First-principles data

| Crystal | Space group | Case | observed | Theory | Atomic volume [Å^3/atom] |
|---|---|---|---|---|---|
| Heusler Pd2MnSb | Fm-3m, cubic | - | volume 16.48 Å³/atom (diffraction) | DFT (r2SCAN) | 16.7 |
| α-cristobalite GeO2 | P41212 | - | GeO2 (P42/mnm): volume 9.26 Å³/atom (diffraction) | DFT (r2SCAN) | 14.7 |
| Ba4C7 | I-42d, tetragonal | - | - | r²SCAN+rVV10 | 21.1 |
| Cs3Al2H3F6 | P6_3/m, hexagonal | - | - | r²SCAN+rVV10 | 24.8 |
| Ba2As | R-3m, rhombohedral | - | Ba2As (I4/mmm): volume 38.07 Å³/atom (diffraction) | r²SCAN+rVV10 | 50.4 |
| WAs2O7 | P2_1/c, monoclinic | - | - | r²SCAN+U | 16.5 |
| Ti10Ge5N18 | Cm, monoclinic | - | - | DFT (r2SCAN) | 10.8 |
| HfBe2 | P6/mmm | - | - | r²SCAN+rVV10 | 13.0 |
| Mg8TiHg5Zn2 | Pmm2, orthorhombic | - | - | DFT (r2SCAN) | 19.5 |
| Ag15CdMnIn15Se16S16 | P2 | - | - | r²SCAN+rVV10 | 25.7 |
| Nb4WSb4O19 | Cc, monoclinic | - | - | DFT (r2SCAN) | 13.5 |
| palmierite-type Ba3Nb2O8 | - | - | volume 17.29 Å³/atom (diffraction) | DFT (PBEsol) | 17.0 |
| Ca2BN2H | P21/m | - | Ca2BN2H (Pnma): volume 14.04 Å³/atom (diffraction) | DFT (r2SCAN) | 13.0 |
| La2Ta12O33 | Cmmm, orthorhombic | - | - | DFT (r2SCAN) | 13.9 |
| K4WTcSb2F24 | Pmmm, orthorhombic | - | - | DFT (r2SCAN) | 16.8 |
| H3P7O9 | P1 | no spin | - | DFT (r2SCAN) | 19.6 |
| VSb2I2 | P-3m1, trigonal | - | - | r²SCAN+rVV10 | 33.9 |
| Hf3Pb2C2 | C2/m, monoclinic | - | - | DFT (r2SCAN) | 18.8 |
| Cs4Ta7Se14 | Pm | - | - | DFT (r2SCAN) | 27.3 |
| SrMo2O4(AsO4)2 | P2_1/c, monoclinic | - | - | DFT (r2SCAN) | 14.0 |
| ScGe4Te2 | R-3m | - | - | DFT (r2SCAN) | 26.9 |
| Mg2Al2Si6C7O3 | P-3m1, trigonal | - | - | r²SCAN+rVV10 | 10.3 |
| BiMoO4Cl | Pca2_1, orthorhombic | - | - | r²SCAN+D4 | 16.0 |
| Cs4Ca4La10Te15 | P-3m1, trigonal | - | - | r²SCAN+rVV10 | 39.2 |